Bi [P63/mmc]
functional: GGA-PBE
density of states within about 0.4 eV of the Fermi level: 0.646 states/eV per atom
Drude plasma energy (mean over directions): 8.971 eV
Drude plasma energy (in the basal plane): 9.140 eV
Drude plasma energy (along c): 8.624 eV
resistivity times mean free path, ρλ (mean over directions): 7.750 10⁻¹⁶ Ω m²
resistivity times mean free path, ρλ (in the basal plane): 7.457 10⁻¹⁶ Ω m²

LiInBr2I2 [P2/m], +2% biaxial strain in the (100) plane
functional: PBE+D3(BJ)
lattice constant a: 6.574 Å
lattice constant b: 4.168 Å
lattice constant c: 6.995 Å
density: 4.678 g/cm³
mean distance to the nearest neighbour: 2.790 Å
shortest distance from I to its first shell of neighbours: 2.965 Å

Ca2Mg4AsBi3 [Cm], +1.2% uniaxial strain along [001]
functional: HSE06@PBE
computed smallest direct gap: 0.953 eV

LiGaO2 [P3m1]
functional: GGA-PBE
lowest optical phonon at the zone centre (negative if imaginary): 128.6 cm⁻¹

La4NiO7 [C2/m]
functional: PBE+U
largest spin moment on one atom: 1.710 μB

HfZr4Se10 [R-3m]
functional: GGA-PBEsol
density of states within about 0.4 eV of the Fermi level: 0.356 states/eV per atom

AlB2As3 [P-3m1], at 1.5 GPa
functional: LDA
density of states within about 0.4 eV of the Fermi level: 0.333 states/eV per atom

ScGe2SbSe5 [P3m1]
functional: LDA
hole mass (harmonic mean over directions): 0.711 m_e

TaMoN2 [P-3m1]
functional: SevenNet-l3i5 (machine-learned potential)
elastic constant C44: 56.96 GPa

rocksalt HgTe
functional: LDA
density of states at the Fermi level: 0.529 states/eV per atom
mean Fermi velocity: 9.231 10⁵ m/s

ordered WS0.25Se1.75 [P3m1], -1% biaxial strain in the (0001) plane
functional: GFN1-xTB (tight binding)
volume: 18.3 Å³/atom

Cd2Sn2AsP3 [Cm]
functional: r²SCAN
formation energy: -0.15 eV/atom

NaAsSeTe [P3m1]
functional: AM05
hole mass (harmonic mean over directions): 0.210 m_e

rocksalt LiBr, at 1.5 GPa
functional: rSCAN
computed smallest direct gap: 6.039 eV
experiment: LiBr (rock salt, Fm-3m) at ambient pressure: band gap = 7.6 eV (mostly low-temperature values)

TlBiSe2 [R-3m], at 3 GPa
functional: r²SCAN
computed band gap: 0.21 eV

Ca2AuAlO4 [P4/mmm]
functional: GGA-PBE
density: 5.730 g/cm³
mean distance to the nearest neighbour: 2.176 Å
lattice constant a: 4.083 Å
lattice constant c: 6.397 Å
mean distance from the Al site to its 4 nearest neighbours: 2.042 Å

ZnO [P4/nmm]
functional: PBEsol+D3
computed band gap: 0.00 eV
experiment: ZnO (phase not stated): band gap = 3.2 eV (near room temperature)

TiNbAl6 [C2/m]
functional: MACE-MPA-0 (machine-learned potential)
volume: 15.5 Å³/atom

NbMo3N4 [P2/m], -1% uniaxial strain along [001]
functional: r²SCAN
volume: 10.2 Å³/atom

TaW3S7Se [P3m1], +1.5% shear strain between [1-100] and [0001]
functional: PBE+D3(BJ)
mean distance to the nearest neighbour: 2.432 Å
shortest distance from Ta to its first shell of neighbours: 2.445 Å
longest distance from Ta to its first shell of neighbours: 2.448 Å

RuCu4Al10 [R-3m], +0.8% biaxial strain in the (0001) plane
functional: MACE-MPA-0 (machine-learned potential)
volume: 16.5 Å³/atom

GaAlO3 [R32], R32 order with 71% unlike pairs
functional: GGA-PBE
remark: doubtful: it includes the strain energy of another functional's geometry
formation energy: -2.35 eV/atom

CaMgSeTe [R3m]
functional: GGA-PBE
density: 4.237 g/cm³
mean distance to the nearest neighbour: 2.914 Å
lattice constant a: 4.215 Å
lattice constant c: 20.70 Å
mean distance from the Ca site to its 6 nearest neighbours: 3.067 Å

zincblende ZnS
functional: r²SCAN
volume: 19.6 Å³/atom
experiment: volume = 19.78 Å³/atom (diffraction)